Formula, Symmetry, Case, Theory, Remark, Magnetic moment [μB per atom], lab value
MnI2, C2/m, +0.8% uniaxial strain along [010], PBE, -, 0.0, -
Bi1 Fe6 Ga1, #187, -, PBE, -, 1.8, -
B2 Co1 Fe1, #11, under uniaxial strain of -1.5% in the [010] direction, PBE, -, 0.3, -
Al1 Mn2 Nb1, #225, in the NbRu2Al lattice, PBE, -, 0.5, -
Co3 K1 O12 V4, #148, -, r²SCAN, -, 0.6, -
Co2 Cu3, #166, (0001) in-plane biaxial strain of +1%, optB88-vdW, -, 0.6, -
Co1 Na4 O3, #9, -, PBE+U, -, 0.0, -
Ba2CdOsO6, Fm-3m, -, PBE, -, 0.2, -
Cr1 Fe1 Ga2, #123, under uniaxial strain of +1.6% in the [110] direction, PBE, -, 0.0, -
Ca2 Cr1 O6 Ti1, #123, -, PBE, -, 0.2, -
trinickel aluminide (Ni3Al), #221, in the Pt3Al lattice, LDA, -, 0.2, "unstrained Ni3Al (L12, Pm-3m): saturation moment per atom 0.0575 μB"
Ni2SiO4, Fd-3m, -1.2% biaxial strain in the (111) plane, PBEsol, -, 0.6, -
Mo1 O15 Sr5 V4, #12, -, r²SCAN, -, 0.2, -
WVS4, P-6m2, -1% biaxial strain in the (0001) plane, PBE, -, 0.1, -
Co1 Fe1, #156, -, r2SCAN+rVV10, -, 2.2, "Co1 Fe1 (CuZn type, Pm-3m): saturation moment per atom 2.35 μB (0 K, ordered state)"
FeNi4, C2/m, +0.8% uniaxial strain along [100], PBE, -, 1.0, "unstrained Fe0.2Ni0.8 (alloy, Fm-3m): saturation moment per atom 1.06 μB (magnetization below 5 K)"
Cu2MnAlO5, P63/mmc, -, r²SCAN, -, 0.6, -
Ba2MnSeO6, R-3m, -, PBE+U, -, 0.0, -
MgCdCu2O4, Pm, Pm order with 62% unlike pairs, r²SCAN, -, 0.2, -
Fe1 La1 Ni4, #187, "+2.4% biaxial strain in (11-20), no Poisson relaxation", PBEsol, -, 0.6, -
Co9 Ir1 Rh2, #189, (0001) in-plane biaxial strain of +0.75%, PBEsol, -, 1.4, -
hexagonal YFO, #194, "+4.5% biaxial strain in (0001), no Poisson relaxation", LDA, not the ground state, 0.7, -
Fe2CoNi3B6, Amm2, -2.25% biaxial strain in the (010) plane, PBEsol, -, 0.2, -
Fe4 Ni7 Pt5, #115, "+1.5% shear, axes [100] and [001]", PBEsol, -, 1.2, -
Rb2Li3CoO4, Ibam, -, PBE+U, -, 0.0, -
CoCu3, Cmmm, +1.5% biaxial strain in the (001) plane, PBEsol, -, 0.3, -
Cr1 N3 Nb1 Zr1, #44, (001) in-plane biaxial strain of -2.25%, PBEsol, -, 0.3, -
Ba1 Mo1 S3, #194, (11-20) in-plane biaxial strain of +1.6%, PW91, -, 0.3, -
CoAg, Amm2, -, LDA, -, 0.8, -
As2 Cr1 Fe1, #164, (0001) in-plane biaxial strain of +1.5%, PBE, -, 0.6, -
α-cobalt metal, #194, -, RPBE, -, 1.6, saturation moment per atom 1.7 μB (bulk)
full-Heusler Co2FeSi, -, -, PBE, -, 1.4, saturation moment per atom 1.49 μB